DFT results

RPBE predicts that 4H-SiC in P63mc (+1.5% biaxial strain in the (0001) plane) (remark: without LO-TO splitting) has an ω_max(Γ) of 891 cm-1. Experiment gives unstrained SiC (3-layer polytype, F-43m) a highest zone-centre phonon of 795 cm⁻¹ (Raman). HSE06@PBE gives CuAu-ordered Al0.5Ga0.5N (ε_biax = +2% in the (001) plane) a computed min. direct gap of 4.072 eV. rVV10 gives PbCdS2 in P4/mmm (cell parameters taken from SnCdS2) a density of states within about 0.2 eV of the Fermi energy of 0.144 states/eV per atom, a G_Hill of 31.44 GPa, a Young's modulus (Voigt–Reuss–Hill average) of 82.55 GPa, an elastic stiffness constant C11 of 114.2 GPa, an elastic stiffness constant C12 of 73.55 GPa and an elastic stiffness constant C13 of 33.05 GPa. DFT-PBEsol predicts that TiMoCo4 in F-43m has an a-axis length of 6.533 Å, a crystal density of 9.040 g/cm^3 and an average nearest-neighbor distance ⟨dNN⟩ of 2.436 Å. HSE06@PBE predicts that β-NaS in P63/mmc (+0.5% biaxial strain in the (0001) plane) has a computed min. direct gap of 2.383 eV. DFT-PBEsol gives CoAg in P-6m2 a density of states within about 0.2 eV of the Fermi energy of 1.153 states/eV per atom, a ⟨vF⟩ of 2.936 10⁵ m/s, a spin polarisation near the Fermi level of -73.58 % and a maximum spin magnetic moment on a single atom of 1.759 μB. DFT (LDA) predicts that Bi2AlN3 in P-3m1 (3 GPa) has a density of states within about 0.2 eV of the Fermi energy of 0.170 states/eV per atom. PBE+D3(BJ) gives CdSe in P3221 a cell volume per atom of 24.2 Å³ per atom. Experimentally, CdSe (P63mc) has a volume of 28.05 Å³/atom (diffraction). DFT-PBEsol gives SrPbHf2O6 in Fm-3m a wavenumber of the lowest-lying optical phonon at the Brillouin zone centre (negative if imaginary) of -171.4 cm-1. PBE+D3(BJ) gives Ge5S7Se3 in P3m1 a cell volume per atom of 20.2 Å³ per atom. MACE-MPA-0 (machine-learned potential) predicts that Sr2ZrSnO6 in Amm2 (remark: without LO-TO splitting) has an ω_max(Γ) of 735 cm-1. GFN1-xTB (tight binding) predicts that cubic aluminum monophosphide (ε_biax = +1% in the (111) plane) has a cell volume per atom of 21.8 Å³ per atom. DFT-PBE predicts that In2GaAsSb2 in P3m1 (uniaxial [1-100] strain of +2%) has a strain energy Es of 2.097 meV atom⁻¹ and a uniaxial stress σ (positive in tension) of 1.147 GPa. DFT-PBEsol predicts that NaCl-type silver monochloride has a cell volume per atom of 20.2 Å³ per atom. Measurements on it find a volume of 21.33 Å³/atom (diffraction). PET-OMat-S (machine-learned potential) predicts that TaNb3As2P2 in Cm has an incompressibility of 177 GPa. DFT-PBE gives Si2GeC in Cm a cell volume per atom of 15.4 Å³ per atom.